* SrAu2Sn2 (P21/m), (010) surface, 9.2 Å film: DFT (PBEsol) electronic density of states near the Fermi level (within about 0.2 eV) 0.494 states/eV per atom
* Nb2 O7 Sr2 (C2/m), neutral Nb vacancy (VNb), 33-atom supercell, referenced to the pure elements: r²SCAN+D3(BJ) (remark: doubtful: the cell isn't fully relaxed) formation enthalpy 14.24 eV
* ZrP2O6F2, sheet: r²SCAN+SOC valence band maximum below the vacuum level 8.28 eV
* Bi1 Ge1 Sc1 Te4, Sb on the Te site (SbTe) (next to 3 Bi) in a sheet, on 1 of 16 sublattice sites: DFT (PBEsol) (remark: doubtful) electron work function 5.77 eV
* Au1 La5 Pd2 (I4/mcm), neutral Au antisite on the La site (AuLa) (14-fold site), 32 atoms per supercell: hybrid DFT (HSE06) electronic density of states near the Fermi level (within about 0.4 eV) 0.899 states/eV per atom
* Ca1 Cu4 Mg2, film with its surfaces parallel to the (100) planes, thickness: approx. 8 Å, indexing: ordered cell: optB88-vdW electron work function 3.64 eV
* Sn7Ge4Si (P3m1), neutral Ge vacancy (site 2 of 4), 36-atom cell, from the pure elements: optB86b-vdW (remark: doubtful: it includes the strain energy of another functional's geometry) formation enthalpy 1.32 eV
* RuRhCo (I4mm), neutral Co-on-Rh antisite, 27-atom cell, from the pure elements: DFT (PBEsol) formation enthalpy 0.28 eV
* RhPdNiAl (F-43m), (110) surface, 4.2 Å film: DFT (PBEsol) net spin moment 0.22 μB/atom
* CoNiSi4 (Pmmn), (100) surface, 3.8 Å film: DFT (LDA) calculated energy gap 0.00 eV
* L12 Fe3Pt (Pm-3m): DFT (LDA) net spin moment 2.05 μB/atom; vs experiment: saturation moment per atom = 2.24 μB (Cu3Au type, 0 K, ordered state)
* B1 Bi1 Ca1 S4 (C2/m), two-dimensional structure, 1-layer slab: PET-OMat-S+D3(BJ) (machine-learned potential) cleaving energy 0.44 J m⁻²
* (110)-oriented As1 Ca1 Pt1 surface (Pmc21), t_film = 11.7 Å: HISS calculated energy gap 0.68 eV; vs experiment: bulk As1 Ca1 Pt1 (I41md): band gap = 0 eV (a metal, no gap)
* FeNb2O6 (C2/m), (010) surface, 5.6 Å film: DFT (r2SCAN) surface formation energy 1.01 J m⁻²
* (110)-oriented Hg1 Mg1 S2 surface (Pmc21), t_film = 10.6 Å: DFT (PBEsol) valence band maximum below the vacuum level 6.08 eV
* (110)-oriented Cr1 Mo1 V2 surface (Fm-3m), t_film = 12.6 Å: DFT (PBEsol) surface formation energy 3.06 J m⁻²
* CaAuAl2 (Cmcm), Pb substituting for Al, 1 in 16: r²SCAN+rVV10 electronic density of states near the Fermi level (within about 0.4 eV) 0.278 states/eV per atom
* (110)-oriented Co1 Fe2 Ni2 Pt1 surface (P4mm), t_film = 5.5 Å: DFT (PBEsol) electron work function 5.00 eV
* Hf2MnIr (P4/mmm): hybrid DFT (HSE06) electronic density of states near the Fermi level (within about 0.4 eV) 0.187 states/eV per atom
* O3 Si1 Zn1 (Pnma): DFT (LDA) (remark: doubtful: it includes the strain energy of another functional's geometry) formation enthalpy -2.45 eV per atom; vs experiment: O3 Si1 Zn1 (phase not stated): formation enthalpy = -1232 kJ/mol (298 K)
* AlB2-type TaB2 (P6/mmm), Au substituting for Ta, 1 in 24: PET-MAD-S 1.6 (machine-learned potential) (remark: doubtful) substitution energy 4.77 eV
* Ni1 Pt2 Zn1 (P4/mmm), neutral H interstitial defect (H_{i}), 32 atoms per supercell: DFT (PBEsol) electronic density of states near the Fermi level (within about 0.4 eV) 0.898 states/eV per atom, spin polarization around the Fermi energy -6.86 %, total magnetic moment per cell 2.998 μ_B, maximum atom-resolved spin moment 0.285 μ_B
* In8P3As5 (R3m), neutral P-on-In antisite (site 2 of 8), 48-atom cell: r²SCAN+D4 (remark: doubtful) total magnetic moment per cell 0.222 μ_B, maximum atom-resolved spin moment 0.029 μ_B
* Mo5 Ta2 Ti2 (Fmm2): DFT (r2SCAN) mean atomic volume 16.2 Å³ per atom
* (100)-oriented Al1 As1 In1 Sb1 surface (Pmmn), t_film = 7.5 Å: hybrid DFT (HSE06) (remark: doubtful) electron work function 4.25 eV
* (100)-oriented Cu1 Ni3 surface (Imm2), t_film = 3.7 Å: PBEsol+DMFT largest long-lived d-shell local moment in the paramagnetic state 0.690 μ_B, maximum instantaneous local moment of a d shell 1.030 μ_B, effective mass enhancement 4.222
* (11-20)-oriented Ag1 Lu1 Sn1 surface (P63mc), t_film = 9.2 Å: r²SCAN+SOC electronic density of states near the Fermi level (within about 0.2 eV) 0.181 states/eV per atom
* Cu1 Pt9 Sn2 (P4/mmm), Ir on the Pt site (IrPt) (site 4 of 4), on 1 of 18 sublattice sites: DFT (r2SCAN) lattice parameter a 3.972 Å, cell length c 11.89 Å, average bond length at the dopant site (12 nearest neighbors) 2.778 Å, relative change in mean atomic volume -0.285 %
* WC-type MoN (P-6m2): PBEsol+DMFT largest long-lived d-shell local moment in the paramagnetic state 0.095 μ_B, maximum instantaneous local moment of a d shell 1.698 μ_B
* Au4Si (C2221), (001) surface, 11.7 Å film: DFT (PBEsol) electron work function 5.03 eV
* (110)-oriented In1 O3 Ta1 surface (C2/m), t_film = 12.5 Å: HISS (remark: doubtful: it includes the strain energy of another functional's geometry) surface formation energy 0.56 J m⁻²
* (001)-oriented Rb1 Se2 Ti1 surface (C2/c), t_film = 11.0 Å: HSE03 calculated energy gap 0.81 eV